Simulation summary

GeSi3C4 [P3m1], +1.5% biaxial strain in the (0001) plane, other dimensions held / DFT-PBEsol (remark: without LO-TO splitting) / highest zone-center phonon frequency: 876 cm-1
Ta2WN3 [R32, no. 155] / DFT (r2SCAN) (remark: without LO-TO splitting) / highest zone-center phonon frequency: 582 cm-1
Cu2CoPtAl4 [Cmmm] / MACE-MPA-0 (machine-learned potential) (remark: doubtful: it relaxed to a cell whose proportions differ from the given one's by over 8%; without LO-TO splitting) / highest zone-center phonon frequency: 334 cm-1
ordered Si0.5Ge0.5 [Pmma, no. 51], under biaxial strain of +1.2% in the (100) plane / GFN1-xTB (tight binding) (remark: without LO-TO splitting) / highest zone-center phonon frequency: 424 cm-1; vs measured: Si0.5Ge0.5 (diamond-type random alloy, Fd-3m): highest zone-centre phonon = 490 cm⁻¹ (film, 300 K, Raman scattering)
CsCl [Fm-3m, no. 225], same cell size and shape as RbCl / PBE+D3(BJ) (remark: without LO-TO splitting) / highest zone-center phonon frequency: 143 cm-1; vs measured: CsCl (Pm-3m): highest zone-centre phonon = 101 cm⁻¹ (film, far-infrared transmission)
Cd2AsCl [P3m1, no. 156], (0001)-plane biaxial strain: -3.6%, cell clamped out of plane / DFT-PBE (remark: without LO-TO splitting) / highest zone-center phonon frequency: 240 cm-1
Li2RhGa [F-43m], on the lattice of Li2AuGa / DFT (LDA) (remark: without LO-TO splitting) / highest zone-center phonon frequency: 393 cm-1
WO2Se [P4/mmm] / PET-OMat-S (machine-learned potential) (remark: without LO-TO splitting) / highest zone-center phonon frequency: 633 cm-1
HfGeO4 [Cmmm, no. 65], under biaxial strain of +2% in the (001) plane / DFT (LDA) (remark: without LO-TO splitting) / highest zone-center phonon frequency: 782 cm-1
Ge5Si3 [P3m1], +3.6% uniaxial strain along [1-100], other dimensions held / PET-MAD-S 1.6 (machine-learned potential) (remark: without LO-TO splitting) / highest zone-center phonon frequency: 463 cm-1
B2 AlRu, same cell size and shape as TiRu / optB88-vdW (remark: without LO-TO splitting) / highest zone-center phonon frequency: 254 cm-1
NaLaZr2O6 [P4/mmm, no. 123] / DFT-PBE (remark: without LO-TO splitting) / highest zone-center phonon frequency: 742 cm-1
Al2NP [P3m1, no. 156] / PET-OMAD-S (machine-learned potential) (remark: without LO-TO splitting) / highest zone-center phonon frequency: 655 cm-1
LaMg2Al3 [P6/mmm, no. 191] / MACE-MPA-0 (machine-learned potential) (remark: without LO-TO splitting) / highest zone-center phonon frequency: 357 cm-1
tetragonal ZrOS [P4/nmm], +1% biaxial strain in the (001) plane / DFT (LDA) (remark: without LO-TO splitting) / highest zone-center phonon frequency: 566 cm-1
GdAgPb [P6_3/mmc, no. 194] / PET-OMat-S (machine-learned potential) (remark: without LO-TO splitting) / highest zone-center phonon frequency: 142 cm-1
B2 NiAl [Pm-3m], -1% biaxial strain in the (001) plane / MACE-MPA-0 (machine-learned potential) (remark: without LO-TO splitting) / highest zone-center phonon frequency: 280 cm-1
AlB2 [P6/mmm, no. 191], under biaxial strain of +1.5% in the (10-10) plane / WC (remark: without LO-TO splitting) / highest zone-center phonon frequency: 995 cm-1; vs measured: unstrained AlB2 (hexagonal AlB2-type, P6/mmm): highest zone-centre phonon = 980 cm⁻¹ (Raman scattering)
Ti3Sn [Fm-3m] / DFT (r2SCAN) (remark: without LO-TO splitting) / highest zone-center phonon frequency: 250 cm-1
BN [P-6m2], +3% biaxial strain in the (0001) plane / vdW-DF (remark: without LO-TO splitting) / highest zone-center phonon frequency: 1198 cm-1; vs measured: unstrained BN (hexagonal, AA' stacking, P63/mmc): highest zone-centre phonon = 1366 cm⁻¹ (Raman spectroscopy)
SnPbGe3SiN8 [Pm, no. 6] / PET-OMat-S (machine-learned potential) (remark: without LO-TO splitting) / highest zone-center phonon frequency: 866 cm-1
rock-salt PbSe, under biaxial strain of +1.6% in the (001) plane / DFT-PBE (remark: without LO-TO splitting) / highest zone-center phonon frequency: 35 cm-1; vs measured: unstrained PbSe (rock-salt, Fm-3m): zone-centre TO phonon = 5.5 meV
In3GaN3As [P3m1] / GFN1-xTB (tight binding) (remark: without LO-TO splitting) / highest zone-center phonon frequency: 450 cm-1
A-type Y2O3 [P-3m1, no. 164] / PET-OMat-S (machine-learned potential) (remark: without LO-TO splitting) / highest zone-center phonon frequency: 485 cm-1; vs measured: Y2O3 (Ia-3): highest zone-centre phonon = 592 cm⁻¹ (powder, Raman)